Computed values

With SOGGA, we obtain for Ba2SrIn2P4 (space group C2/m) a volume of 26.8 Å³ per atom. Calculations on GaAsS4 (space group I-4) (at 4.5 GPa) with PBEsol yield a volume of 19.9 Å³ per atom. Calculations on FeCu2Pt (space group P4/mmm) with EAM (force field) yield a volume of 11.9 Å³ per atom. With r2SCAN, we obtain for Sc4HfZrCo6 (space group I4/mmm) a volume of 15.8 Å³ per atom. With r2SCAN, we obtain for indium(II) sulfide (space group Pnnm) a volume of 24.9 Å³ per atom. In the lab, it shows a volume of 23.29 Å³/atom (diffraction). Calculations on La4Cd3Ga (space group R-3m) with PET-OMAD-S (machine-learned potential) yield a volume of 28.0 Å³ per atom. With PET-OMAD-S (machine-learned potential), we obtain for ZrTaMoSi6 (space group P2) a volume of 14.5 Å³ per atom. Calculations on PbSnSSe (space group R-3m) with HSE03 yield a volume of 26.9 Å³ per atom. With revTPSS, we obtain for W2IrRu (space group P4/mmm) a volume of 14.5 Å³ per atom. With LDA, we obtain for PbBeZn2S4 (space group P3m1) a volume of 20.0 Å³ per atom. Calculations on ordered MgPbS0.5Se1.5 (space group P3m1) with PBEsol yield a volume of 30.6 Å³ per atom. Calculations on CaZn5Te6 (space group P-31m) with HSE06 yield a volume of 25.3 Å³ per atom. With r2SCAN, we obtain for SrO (space group P63/mmc) a volume of 17.0 Å³ per atom. Measurements on SrO (Fm-3m) find a volume of 14.99 Å³/atom (diffraction). With r2SCAN, we obtain for dimagnesium silicate (space group Cmc21) (at 15 GPa) a volume of 8.1 Å³ per atom. As measured, Mg2SiO4 (Pnma) at ambient pressure has a volume of 10.37 Å³/atom (diffraction). Calculations on TaVMn4Ga2 (space group I4/mmm) with PET-OMat-S (machine-learned potential) yield a volume of 13.2 Å³ per atom. Calculations on MnGaAl (space group P42/mmc) with SevenNet-l3i5 (machine-learned potential) yield a volume of 15.9 Å³ per atom. Calculations on ordered In0.5Al0.5Se (space group P-1) with LDA yield a volume of 25.0 Å³ per atom. Calculations on Mo6BGe2 (space group P-31m) with HSE06 yield a volume of 16.4 Å³ per atom. Calculations on GaAl4N2P3 (space group I-4m2) with r2SCAN yield a volume of 15.7 Å³ per atom. With LDA, we obtain for ScHfN (space group P-6m2) a volume of 14.6 Å³ per atom. Calculations on LiBaScP2 (space group I-4m2) with HSE06 yield a volume of 23.5 Å³ per atom. With PBEsol, we obtain for WPd4 (space group I4/m) a volume of 14.5 Å³ per atom. With LDA, we obtain for Rb2AsI5 (space group I4mm) a volume of 42.2 Å³ per atom. With rVV10, we obtain for ZrTe (space group P4/nmm) a volume of 26.4 Å³ per atom. Experiment gives ZrTe (P-6m2) a volume of 23.68 Å³/atom (diffraction). With PBEsol, we obtain for Ag2SrGeCl6 (space group R3) a volume of 25.4 Å³ per atom. Calculations on ordered Cd0.2Zn0.8Se0.4Te0.6 (space group R3m) (-2% uniaxial strain along [1-100]) with HSE06 yield a volume of 27.5 Å³ per atom. With BLYP, we obtain for CaSn2Te3 (space group P-3m1) a volume of 35.7 Å³ per atom. Calculations on ordered Ta1.5Nb0.5VC3 (space group P3m1) with LDA yield a volume of 10.2 Å³ per atom. With PET-OMat-S (machine-learned potential), we obtain for Cs2Rb2BeAsP (space group R3m) (+0.75% biaxial strain in the (0001) plane) a volume of 41.3 Å³ per atom. Calculations on PtIrAl2 (space group Fm-3m) with r2SCAN yield a volume of 14.0 Å³ per atom. Calculations on Ca3SbIBr2 (space group P4/mmm) with PBEsol yield a volume of 32.7 Å³ per atom. With Stillinger-Weber (force field), we obtain for ordered Cd0.2Hg0.8S0.2Se0.2Te0.6 (space group Cm) a volume of 30.6 Å³ per atom.